First-principles data

At the DFT-PBEsol level, Fe1 Sc1 (110) in I4/mcm, no. 140 shows a work function of 3.1 eV.

At the DFT (r2SCAN) level, diruthenium phosphide (331) in Fm-3m, no. 225 shows a work function of 4.6 eV.

At the DFT (r2SCAN) level, Ir2 Ti3 W5 (110) in P4/mmm, no. 123 shows a work function of 4.7 eV.

At the DFT (r2SCAN) level, Ge1 Sn4 (015) in Imma, no. 74 shows a work function of 4.6 eV.

According to DFT-PBEsol, the (21-30) surface of TiVGa in P63/mmc has a work function of 4.4 eV.

According to DFT (r2SCAN), tungsten digermanide (103) in Pnma, no. 62 has a work function of 4.6 eV.

According to r2SCAN+rVV10, Fe8 Nb1 Sc1 Zr2 (001) in P-4m2, no. 115 has a work function of 3.7 eV.

At the DFT (r2SCAN) level, the (010) surface of MnB in Cmcm shows a work function of 3.7 eV.

According to DFT (r2SCAN), Ni2 Pd3 (103) in I4/mmm, no. 139 has a work function of 4.8 eV.

According to DFT-PBEsol, the (110) surface of Rh2P in Fm-3m has a work function of 4.9 eV.

According to DFT (r2SCAN), Al6 Cu1 Os3 (110) in P4/mmm, no. 123 has a work function of 4.7 eV.

According to DFT (r2SCAN), the (011) surface of Zr3Co3GaSi2 in Pnma has a work function of 4.1 eV.

At the DFT (r2SCAN) level, Gd1 Ni2 O4 (100) in Fd-3m, no. 227 shows a work function of 4.7 eV.

At the DFT (r2SCAN) level, Nb1 Ni1 Si1 (112) in Cmcm, no. 63 shows a work function of 4.1 eV.

At the DFT (r2SCAN) level, the (10-17) surface of Ti2W3C3 in R-3m shows a work function of 4.0 eV.

At the DFT-PBEsol level, B20 manganese monogermanide (110) shows a work function of 4.8 eV.

According to DFT (r2SCAN), N5 Ti2 V3 (31-2) in C2/m, no. 12 has a work function of 3.2 eV.

According to DFT (r2SCAN), the (103) surface of V6ZnIn in P4/mmm has a work function of 4.0 eV.

At the r2SCAN+D4 level, the (10-11) surface of VZn2 in P6/mmm shows a work function of 4.4 eV.

According to DFT-PBEsol, the (01-13) surface of Fe2Pd3CuAl6 in P-3m1 has a work function of 4.8 eV.

At the DFT (r2SCAN) level, Si3 Ti1 W4 (211) in I4/mcm, no. 140 shows a work function of 4.5 eV.

At the DFT (r2SCAN) level, the (102) surface of MnFePd2 in P4/mmm shows a work function of 4.6 eV.

According to DFT (r2SCAN), the (111) surface of V3SnSb2 in P21/m has a work function of 4.4 eV.

At the DFT (r2SCAN) level, C3 Ta4 (01-18) in R-3m, no. 166 shows a work function of 3.6 eV.

At the DFT (r2SCAN) level, Bi1 Sc2 Te1 (011) in Pbcm, no. 57 shows a work function of 3.5 eV.

According to DFT (r2SCAN), a (101) slab of linzhiite (iron disilicide) has a work function of 4.6 eV. In experiments on FeSi2 (Cmce), the work function is 4.7 eV (film, ultraviolet photoelectron spectroscopy).

At the DFT-PBEsol level, Co2 Ta1 Zr1 (210) in P2<sub>1</sub>/m, no. 11 (spin polarization neglected) shows a work function of 4.2 eV.

According to DFT (r2SCAN), Li2 N2 V1 (103) in P4<sub>2</sub>/nmc, no. 137 has a work function of 2.7 eV.

According to DFT (r2SCAN), Li2 Mo3 N6 Ni1 (11-22) in P6<sub>3</sub>/mcm, no. 193 has a work function of 5.2 eV.

At the DFT (r2SCAN) level, rock-salt zirconium(III) nitride (100) in Fm-3m, no. 225 shows a work function of 2.1 eV. Measurements on ZrN (Fm-3m) find a work function of 3.9 eV.

At the DFT (r2SCAN) level, Sb1 Sc2 Se1 (011) in Pmmn, no. 59 shows a work function of 3.2 eV.

At the DFT (r2SCAN) level, Cr1 Ir2 Ti1 (102) in I4/mmm, no. 139 shows a work function of 4.1 eV.